DFT results

The (010) face of monoclinic SiCO4 (#9) (3.9-Å-thick slab) was studied in PBE0@PBE, where its calculated energy band gap equals 8.7 eV.
Within HSE06@PBE, the (11-20) face of rhombohedral AlInO3 (#161) (7.7-Å-thick slab) is found to have a calculated energy band gap of 3.3 eV.
tetragonal GaNbO4 (gallium orthoniobate) (#119) was studied in HSE06@PBE, where its calculated energy band gap equals 3.8 eV.
Within HSE06@PBE, a 2D sheet of monoclinic Sn4Se5S3 (#8) (1 layer thick) is found to have a calculated energy band gap of 1.5 eV.
Within HSE06 hybrid DFT, monoclinic HfZrS4 (#12) is found to have a calculated energy band gap of 1.7 eV.
The (10-10) face of Zr2InC MAX phase (#194) (8.7-Å-thick slab) was studied in DFT (PBEsol), where its calculated energy band gap equals 0.0 eV.
Within DFT (PBE), PtNiGeSi (P21/m) is found to have a calculated energy band gap of 0.0 eV.
Within DFT (PBEsol), the (0001) surface of beta-Sn3N4 (P63/m) (6.9 Å film) is found to have a calculated energy band gap of 0.2 eV. Measurements on bulk Sn3N4 (γ, spinel, Fd-3m) find a band gap of 1.55 eV.
Within RPBE, orthorhombic WMoSi4 (#65) is found to have a calculated energy band gap of 0.0 eV.
The (10-10) surface of HfTi2N3 (P-3m1) (8.0 Å film) was studied in DFT (PBE), where its calculated energy band gap equals 0.0 eV.
A 2D sheet of trigonal NbSSe (#164) (1 layer thick) was studied in vdW-DF-cx, where its calculated energy band gap equals 0.0 eV.
Within revPBE, the (11-20) face of CuPt-type Ga2AsSb (4.2-Å-thick slab) is found to have a calculated energy band gap of 1.4 eV. In the lab, bulk GaAs0.5Sb0.5 (alloy, F-43m) shows a band gap of 0.81 eV.
Within HSE06 hybrid DFT, the (001) face of tetragonal Ge (germanium) (#96) (H-passivated thin film, t = 3.6 Å) is found to have a calculated energy band gap of 3.6 eV.
Al3In2P3Sb2 (Cm) was studied in HSE06 hybrid DFT, where its calculated energy band gap equals 1.7 eV.
A (11-20) film of CsRbI2 (about 11 Å thick ({110} on the underlying cubic axes), with Tl for the outermost Rb) was studied in DFT-LDA, where its calculated energy band gap equals 3.3 eV.
The (0001) face of alpha-scandium (5.1-Å-thick slab) was studied in rSCAN, where its calculated energy band gap equals 0.0 eV. Measurements on bulk Sc (P63/mmc) find a band gap of 0 eV (a metal, no gap).
monoclinic GaPN2O (#8) was studied in HSE06@PBE, where its calculated energy band gap equals 5.6 eV.
Within AM05, monoclinic CoPt3Si4 (#6) is found to have a calculated energy band gap of 0.0 eV.
Within DFT (PBEsol), a 2D sheet of hexagonal WS2 (tungsten(IV) sulfide) (#194) (1 layer thick) is found to have a calculated energy band gap of 1.9 eV. Experiment gives WS2 (monolayer, P63/mmc) an optical gap of 1.97 eV (monolayer, photoluminescence).
Within PBE+D4, Al5Ga3Te3Se3S2 (Pm) is found to have a calculated energy band gap of 1.0 eV.
A 2D sheet of α-hafnium nitride bromide (2-layer) was studied in GLLB-SC, where its calculated energy band gap equals 3.8 eV.
Within PBE+D2, trigonal Al3NPAs (#156) is found to have a calculated energy band gap of 0.0 eV.
A 2D sheet of monoclinic VSn2SSe5 (#8) (2-layer) was studied in r2SCAN+rVV10, where its calculated energy band gap equals 0.0 eV.
The (100) surface of rutile GeO2 (P42/mnm) (11.2 Å film) was studied in HSE06 hybrid DFT, where its calculated energy band gap equals 3.5 eV. When bulk GeO2 (rutile, P42/mnm) is measured, the band gap is 4.68 eV.
The (11-20) face of rhombohedral WSiC2 (#160) (7.7-Å-thick slab) was studied in rev-vdW-DF2, where its calculated energy band gap equals 0.0 eV.
Within LDA (VWN), the (0001) face of hexagonal close-packed elemental ruthenium (17.0-Å-thick slab) is found to have a calculated energy band gap of 0.0 eV. As measured, bulk Ru (hexagonal, P63/mmc) has a band gap of 0 eV (a metal, no gap).
Within PBE0@PBE, the (010) face of orthorhombic Cd2ZnSTe2 (#44) (8.6-Å-thick slab) is found to have a calculated energy band gap of 2.5 eV.
The (100) face of tetragonal LiBaGaP2 (#119) (7.9-Å-thick slab) was studied in DFT (PBE) (remark: doubtful: the gap is so narrow that the bands may be crossed or inverted), where its calculated energy band gap equals 0.1 eV.
The (100) surface of HfO2 (P42/nmc) (8.9 Å film) was studied in DFT (PBEsol), where its calculated energy band gap equals 3.3 eV. In experiments on bulk HfO2 (monoclinic, P21/c), the band gap is 5.7 eV.
Within r2SCAN+rVV10, rhombohedral Sb2STe2 (#160) is found to have a calculated energy band gap of 0.4 eV.
Within HSE06@PBE, the (100) face of tetragonal zirconium oxide (10.9-Å-thick slab) is found to have a calculated energy band gap of 5.5 eV. As measured, bulk ZrO2 (tetragonal, P42/nmc) has a band gap of 5.8 eV.
The (100) surface of KMgBi (P4/nmm) (4.9 Å film) was studied in r2SCAN meta-GGA, where its calculated energy band gap equals 1.1 eV. Experimentally, bulk KMgBi (P4/nmm) has a band gap of 0.02 eV (single crystal, 5.2 K, scanning tunnelling spectroscopy).